Simulation summary

Compound & Symmetry & Functional & net spin moment [μ_B/atom] & expt. \\
\hline
Cu$_{2}$HgSiSe$_{2}$S$_{2}$ & C2, monoclinic & r²SCAN+rVV10 & 0.00 & - \\
LiSrN & P4$_{2}$/mmc, tetragonal & r2SCAN & 0.00 & - \\
HfNbInC & P$\bar{3}$m1, trigonal & r2SCAN & 0.00 & - \\
ZrGeSb & P4/nmm, tetragonal & r2SCAN & 0.00 & - \\
bismuth cobaltite & Pnma, orthorhombic & r²SCAN+U & 0.00 & - \\
MnNi$_{3}$ & I4/mmm, tetragonal & r2SCAN & 1.41 & Ni0.75Mn0.25 (Pm-3m): saturation moment per atom 1.02 μB (atomically ordered) \\
CrCoIr$_{2}$ & Pmmn, orthorhombic & PBEsol & 0.00 & - \\
tribarium silicate & I4/mcm, tetragonal & r²SCAN+rVV10 & 0.00 & - \\
Mg2Tc & P4/nmm & r2SCAN & 0.00 & - \\
Ni$_{3}$PdSi$_{4}$ & P2$_{1}$/m, monoclinic & r2SCAN & 0.00 & - \\
YCuSn$_{2}$ & P2$_{1}$/m, monoclinic & r2SCAN & 0.00 & - \\
Ti4GaC3 & P63/mmc & r2SCAN & 0.00 & - \\
Ca$_{2}$Ga$_{7}$Ge & P4mm, tetragonal & r2SCAN & 0.00 & - \\
LiSi$_{3}$P$_{3}$ & Pmc2$_{1}$, orthorhombic & r2SCAN & 0.00 & - \\
calcite-type VBO3 & R-3c & r²SCAN+U & 0.40 & saturation moment per atom 0.362 μB (single crystal, static magnetisation) \\
Cr$_{8}$O$_{21}$ & P$\bar{1}$, triclinic & HSE06 & 0.00 & - \\
magnesium hexafluorozirconate & Fm$\bar{3}$m, cubic & r2SCAN & 0.00 & - \\
alpha-silver antimony sulfide & C2/c, monoclinic & r²SCAN+rVV10 & 0.00 & - \\
Sr$_{4}$Ru$_{2}$O$_{9}$ & P321, trigonal & r2SCAN & 0.00 & - \\
BeZnSi$_{2}$P$_{4}$ & I$\bar{4}$, tetragonal & LAK & 0.00 & - \\
NaV$_{3}$O$_{7}$ & P1, triclinic & HSE06 & 0.00 & - \\
MgZnSe$_{2}$ & P$\bar{4}$m2, tetragonal & r²SCAN+rVV10 & 0.00 & - \\
CdAl4Sb4S & R3m & r²SCAN+rVV10 & 0.00 & - \\
BaSn2Cl6 & C2/m & r²SCAN+rVV10 & 0.00 & - \\